DFT results

tetragonal Hf2Ir3CuSi4 [P-4m2] | r²SCAN | electronic DOS in a window of about ±0.2 eV centered on the Fermi energy: 0.513 states/eV per atom | Hill shear modulus: 48.21 GPa | Young's modulus (Voigt–Reuss–Hill average): 134.1 GPa | c11: 235.7 GPa | c12: 165.6 GPa | c13: 194.3 GPa
rhombohedral ZnInAsTe [R3m] | PBEsol | calculated min. direct gap: 0.232 eV
orthorhombic Mg3Y3Hg3TlIn2 [Imm2], [010]–[001] shear strain: +1.5% | HSE06 | calculated band gap: 0.00 eV
β-Fe2PO5 | r²SCAN (remark: not the ground state) | atomic volume: 11.2 Å^3/atom [experiment: volume 11.13 Å³/atom (17 K, diffraction)]
monoclinic Sr4PbSeI2 [P2/m] | r²SCAN | atomic volume: 38.8 Å^3/atom
C15 NbCo2 [Fd-3m] | PBEsol | electronic DOS in a window of about ±0.2 eV centered on the Fermi energy: 1.562 states/eV per atom
monoclinic Ta2W3CrN6 [C2/m] | PET-OMat-S (machine-learned potential) | formation energy from the elements: -0.55 eV atom⁻¹
orthorhombic RuNiCu5Al [Pmm2] | r²SCAN | electronic DOS in a window of about ±0.2 eV centered on the Fermi energy: 0.727 states/eV per atom
Ge4SSe3 [Cmmm] | PBEsol | calculated band gap: 0.00 eV [experiment: GeS0.25Se0.75 (alloy, Pnma): band gap 1.27 eV (nanostructure, diffuse reflectance)]
tetragonal FeMnAl2 [P4/mmm] | PBEsol+DMFT | calculated band gap: 0.00 eV
W3Pb [Pm-3n], +1% biaxial strain in the (111) plane | LDA | electronic DOS in a window of about ±0.2 eV centered on the Fermi energy: 0.551 states/eV per atom | strain energy Es: 3.053 meV atom⁻¹ | average in-plane stress (tensile positive): 2.881 GPa
MnNi7 [R-3m] | PBEsol | speed of sound (longitudinal, polycrystalline): 6.174 km s⁻¹ | polycrystalline transverse sound velocity: 3.311 km s⁻¹ | Debye temperature from elastic constants: 501.4 K